Simulation summary

Compound & Symmetry & Case & Functional & Remark & Result & measured \\
\hline
Fe3Co4 & I4/mmm & - & r2SCAN meta-GGA & - & average surface energy of the equilibrium crystal shape 2.645 J/m^2; area fraction of the dominant facet family in the Wulff shape 36 %; flatness of the equilibrium crystal habit 1; ECS sphericity 0.96; formation energy of a 5 nm nanoparticle 0.157 eV per atom & - \\
LiSnP & P6$_3$mc & - & HSE06 hybrid DFT & - & calculated energy gap 0.82 eV & - \\
Ti2Se & Pnnm & - & DFT (PBEsol) & - & density 6.14 g/cm3; decomposition energy (negative if stable) -32 meV atom⁻¹; density of states at the Fermi energy 0.71 per eV per atom & - \\
Al15RhTi8O40 & Cm & (10-1) surface & r2SCAN meta-GGA & - & surface formation energy 1.02 J/m^2 & - \\
RbCdGeAs2 & P-1 & - & r2SCAN meta-GGA & - & magnetization M 0.00 μB/atom & - \\
Ti$_2$Sn$_3$O$_{10}$ & Cmm2 & - & r2SCAN+rVV10 for the defects, against the other code's G0W0 band edges & - & p-type pinning level above the G0W0 valence band edge 1.51 eV; n-type doping limit below the G0W0 CBM -0.10 eV & - \\
Nb$_3$C & Pmmn & selenium in an interstitial position & r2SCAN meta-GGA & with one C atom pushed out of its site & volume change on inserting one Se atom 22.2 Å³ & - \\
NaTmTi$_2$O$_6$ & Pmn2$_1$ & - & HSE06+D3 & - & E$_{form}$ -3.26 eV per atom & - \\
SrAuGa(201) slab & Pnma & - & r2SCAN+rVV10 & perhaps lowered by a distortion & surface formation energy 0.96 J/m^2 & - \\
Ir$_3$Al$_4$(11$\bar{2}$0) slab & R$\bar{3}$m & - & r2SCAN meta-GGA & - & surface formation energy 1.96 J/m^2 & - \\
NaGaO$_2$ & Pbca & - & r2SCAN meta-GGA & - & magnetization M 0.00 μB/atom & - \\
Ti$_2$GaC MAX phase & - & dilute F impurity & r2SCAN meta-GGA & - & ΔH$_{sol}$(F on C site) -3.17 eV; heat of solution of fluorine on the carbon sublattice at the solubility limit 1.57 eV; ΔV per F-for-C substitution -1.0 Å³ & - \\
Al3O3N & R-3m & interstitial Zn & r2SCAN meta-GGA & - & insertion voltage for a single Zn atom -4.30 V; volume change on inserting one Zn atom 21.4 Å³; ΔM$_{tot}$ of the cell on adding one Zn atom 0.00 μB & - \\
Ba$_{12}$MnRu$_3$O$_{28}$ & P1 & - & r2SCAN meta-GGA & - & density 5.87 g/cm3; decomposition energy (negative if stable) 176 meV atom⁻¹; cohesive energy E$_c$ 4.89 eV per atom & - \\
TiIrGe & Pnma & (201) surface & r2SCAN meta-GGA & perhaps lowered by a distortion & surface formation energy 1.87 J/m^2 & - \\
YMoN$_2$ & Pnma & - & r2SCAN meta-GGA & - & elongation of the Wulff shape 1.068; flatness of the equilibrium crystal habit 1.03; area fraction of the dominant facet family in the Wulff shape 24 %; average surface energy of the equilibrium crystal shape 1.87 J/m^2; formation energy of a 5 nm nanoparticle -1.135 eV per atom; ECS sphericity 0.95 & - \\
In2Si2O7 & Fd-3m & - & r2SCAN meta-GGA & - & hole self-trapping energy 0.55 eV; hole polaron level above the VBM 1.51 eV; depth of the small hole polaron state localised on oxygen 1.51 eV & - \\
Th31Zr & Pm-3m & - & r2SCAN meta-GGA & - & volume per atom 31.9 Å^3/atom & - \\
Ca3ZnV4(PO4)8 & C2/m & - & r2SCAN+U & - & shear modulus μ 55 GPa; modulus of elasticity in tension 135 GPa & - \\
chalcopyrite AgAlSe$_2$ & - & - & HSE06 hybrid DFT & - & calculated energy gap 2.32 eV & band gap 2.7 eV (powder, diffuse reflectance) \\
Pt$_2$ZnAl(110) slab & Fm$\bar{3}$m & - & r2SCAN meta-GGA & - & vacuum work function 4.99 eV & - \\
LaGe$_2$(10$\bar{1}$1) slab & P6/mmm & - & r2SCAN meta-GGA & - & surface formation energy 0.54 J/m^2 & - \\
MgZnTeSe & I212121 & - & r2SCAN+rVV10 & - & magnetization M 0.00 μB/atom & - \\
ZrTi$_5$C$_3$ & C2/m & - & DFT (PBEsol) & - & volume per atom 13.5 Å^3/atom & - \\
zinc-blende BP(110) slab & - & - & r2SCAN+rVV10 & - & surface formation energy 2.32 J/m^2 & - \\
CdSb-type ZnSb & - & - & HSE06 hybrid DFT & - & calculated energy gap 0.59 eV & band gap 0.5 eV \\
AcBi$_3$S$_6$ & P2$_1$/m & - & the study of doping limits (r2SCAN, against HSE06's band edges) & - & n-type Fermi-level pinning position below the conduction band edge 0.27 eV & - \\
NdZr15O32 & P1 & - & DFT (PBEsol) & - & bulk modulus K 184 GPa & - \\
Ca(VO)2(PO4)2 & Fdd2 & - & r2SCAN+U & - & volume per atom 11.1 Å^3/atom & volume 11.15 Å³/atom (293 K, diffraction) \\
Zr$_2$SnO$_5$ & Pmmn & - & G0W0@r2SCAN (with r2SCAN's spin-orbit coupling added) & - & calculated minimum direct band gap (G0W0+SOC) 4.05 eV; calculated energy of the minimum direct gap above E$_g$ in G₀W₀ with SO coupling 0.14 eV & - \\
AgCuCdSiSe$_4$ & I$\bar{4}$ & - & the study of doping limits (r2SCAN+rVV10, against HSE06's band edges) & - & n-type Fermi-level pinning position below the conduction band edge 0.66 eV; p-type Fermi level limit above E$_v$ 0.36 eV & - \\
Mg4Ni5Sb4 & R3m & - & r2SCAN+rVV10 & - & calculated energy gap 0.00 eV & - \\